DFT results

PBEsol+DMFT at 600 K predicts that Fe4MgO5 (P-1) (double counting: following, bands: pbesol, kelvin: 600) has a magnetic-ion share of the DMFT DOS at the gap edge where that share is smaller (0 if gapless or if a wide band sets the gap) of 0.00 %.
r2SCAN predicts that the (310) surface of Cs2AuSn (I-42m) has a surface formation energy of 0.11 J/m2.
r2SCAN+rVV10 gives YBe[BO3(OH)](OH) (P21) a D_calc of 3.85 g/cm^3, a formation energy with respect to competing phases of 30 meV atom⁻¹ and a cohesive energy Ec of 5.96 eV atom⁻¹.
r2SCAN gives CuGaS3Zn (C222_1) (temperature: 300, carriers: electrons, doping: 19) a longitudinal elastic modulus (AMSET input) of 134 GPa.
r2SCAN predicts that the (0001) surface of Al2IrO6 (P-31m) has a surface formation energy of 1.41 J/m2.
r2SCAN gives ZrMnAu2 (F-43m) a net magnetization of 0.00 μ_B/atom.
r2SCAN gives CoGa3Pd (P3m1) a net magnetization of 0.00 μ_B/atom.
r2SCAN predicts that B48LiMgMn3Si8 (Pm) has an elastic shear modulus of 142 GPa and a Young's modulus of 334 GPa.
r2SCAN predicts that Fe3Rh4 (11-2) (C2/m) has an E_vac − EF of 4.72 eV.
r2SCAN gives AlHfLiPt (310) (F-43m) an E_vac − EF of 3.80 eV.
r2SCAN gives ScMgCCl (P63mc) a formation energy per atom of -1.12 eV atom⁻¹.
r2SCAN+rVV10 predicts that CaMgC (Pnma) has a D_calc of 2.77 g/cm^3 and a cohesive energy Ec of 3.73 eV atom⁻¹.
r2SCAN predicts that Tm3Rh8Sb4 (Fm-3m) (remark: 4f moments left out) has a net magnetization of 0.00 μ_B/atom.
r2SCAN predicts that Mo2O5 (I41/amd) has a computed VBM–CBM gap of 0.00 eV.
r2SCAN gives Ti2Nb3C (C2) a net magnetization of 0.00 μ_B/atom.
PBEsol gives Cr2LiN3 (Imm2) a maximum local moment m_max of 0.81 μ_B, a Js of 0.00 T, an abs(P(EF)) of 0.00 % and a magnetic energy difference ΔE = E_other − EFM (lowest-energy other order) of -8 meV per magnetic atom.
r2SCAN+rVV10 predicts that BiOY (I4/mmm) has a net magnetization of 0.00 μ_B/atom.
r2SCAN+U gives AlO5RhTi (P2/c) (NSP calculation) a mean atomic volume of 9.8 Å3/atom.
a study of an altermagnet's splitting in HSE06 (with r2SCAN+U's k-mesh correction) gives FeSbO4 (iron antimonate) (I4_1md) (remark: from a coarse k-mesh) an average altermagnetic spin splitting (HSE06) of 0.160 eV.
r2SCAN+U gives Mn4AlB5O12Te (I-4) a net magnetization of 0.00 μ_B/atom.
r2SCAN+rVV10 gives PbTiO4 (Pca21) a mean atomic volume of 11.6 Å3/atom.
r2SCAN predicts that Sr2Al6O11 (Pnnm) has an elastic shear modulus of 71 GPa and a Young's modulus of 178 GPa.
r2SCAN predicts that MnO2Zn (11-20) (P3m1) has an ionization potential (IP) of 4.62 eV.
r2SCAN predicts that HfNbMn4Al2 (P4/mmm) has a maximum local moment m_max of 3.22 μ_B, a Js of 1.01 T, an abs(P(EF)) of 22 % and a magnetic energy difference ΔE = E_other − EFM (lowest-energy other order) of 16 meV per magnetic atom.
r2SCAN+rVV10 predicts that Fe(SCN)2 (iron(II) thiocyanate) (C2/m) has a computed VBM–CBM gap of 0.78 eV. Experimentally, it has a band gap of 3.2 eV (powder, diffuse reflectance).
r2SCAN+U predicts that FeO3Sc (P6_3cm) has a stabilisation energy of the lowest-energy order found (collinear or non-collinear) with respect to the candidate's own magnetic order of 13.6 meV per magnetic atom, a non-collinear energy gain ΔE at fixed cell and atomic positions of 17.7 meV per magnetic atom, an angle between moments on the nearest non-collinearly aligned neighbours of 120 °, an energy lowering from the most stable collinear to a non-collinear spin structure of 13.6 meV per magnetic atom, an E(lowest coplanar or collinear) − E(noncoplanar) of 0.0 meV per magnetic atom and an EFM − E_min (minimum over collinear and non-collinear orders) of 192 meV per magnetic atom.
r2SCAN+rVV10 gives AlCuO6Sn2 (C2/m) a D_calc of 6.10 g/cm^3, a formation energy with respect to competing phases of 74 meV atom⁻¹ and a cohesive energy Ec of 5.22 eV atom⁻¹.
DD-r2SCANH with spin-orbit coupling predicts that ZnAl2S4 (I-4) has a smallest vertical gap relative to the band gap Eg, both from DD-r2SCANH of 0.03 eV.
r2SCAN gives CaMn3Si2 (P6/mmm) a computed VBM–CBM gap of 0.00 eV.
r2SCAN+rVV10 predicts that BiFeInTe4 (Pc) has a D_calc of 6.29 g/cm^3, a formation energy with respect to competing phases of 43 meV atom⁻¹ and a cohesive energy Ec of 3.11 eV atom⁻¹.
r2SCAN+rVV10 predicts that Cs2Ga6Ge3Te14 (P-3m1) has a net magnetization of 0.00 μ_B/atom.
r2SCAN+rVV10 gives B2F3O3Sb (Cm) a K0 of 66 GPa.